Simulation summary

When monoclinic BaBi₂Mo₂O₁₆W₂ (space group #15) (NM calculation) is calculated with r2SCAN+rVV10, the calculated least direct gap is 3.17 eV.
When Mg4ZnO5 (space group C2/m) is calculated with HSE06 hybrid DFT, the calculated least direct gap is 5.78 eV, the density is 4.30 g/cm³ and the energy above competing phases is 24 meV/atom.
When Na7Al3O8 (space group P-1) is calculated with HSE06 hybrid DFT, the calculated least direct gap is 4.60 eV.
When protoenstatite (magnesium metasilicate) is calculated with HSE06 hybrid DFT, the calculated least direct gap is 6.63 eV. In experiments on MgSiO3 (enstatite, Pbca), the band gap is 8.8 eV (300 K, normal-incidence specular reflectance).
When monoclinic Fe₂InO₄ (space group #12) is calculated with r2SCAN meta-GGA, the calculated least direct gap is 0.47 eV.
We ran HSE06 hybrid DFT on rhombohedral ordered Cd₀.₈Zn₀.₂O (space group #160) and found that its calculated least direct gap is 1.10 eV, its density is 6.41 g/cm³ and its energy above competing phases is 60 meV/atom. When Cd0.8Zn0.2O (alloy, Fm-3m) is measured, the optical gap is 2.52 eV (film, Optical gap).
When beta-tellurium trioxide is calculated with HSE06 hybrid DFT, the calculated least direct gap is 2.95 eV.
We ran HSE06 hybrid DFT on monoclinic CaTe₄Y₂ (space group #10) and found that its calculated least direct gap is 1.29 eV.
When cubic zinc sulfate (ZnSO₄) (space group #216) is calculated with HSE06 hybrid DFT, the calculated least direct gap is 6.50 eV.
We ran HSE06 hybrid DFT on tetragonal BeN₄Sn₂Zn (space group #82) and found that its calculated least direct gap is 1.71 eV.
When Na4Pt3O8 (space group R-3m) is calculated with HSE06 hybrid DFT, the calculated least direct gap is 2.85 eV and the calculated band gap with spin-orbit coupling is 2.92 eV.
When Sr2LuOsO6 (space group P21/c) is calculated with HSE06 hybrid DFT, the calculated least direct gap is 2.36 eV.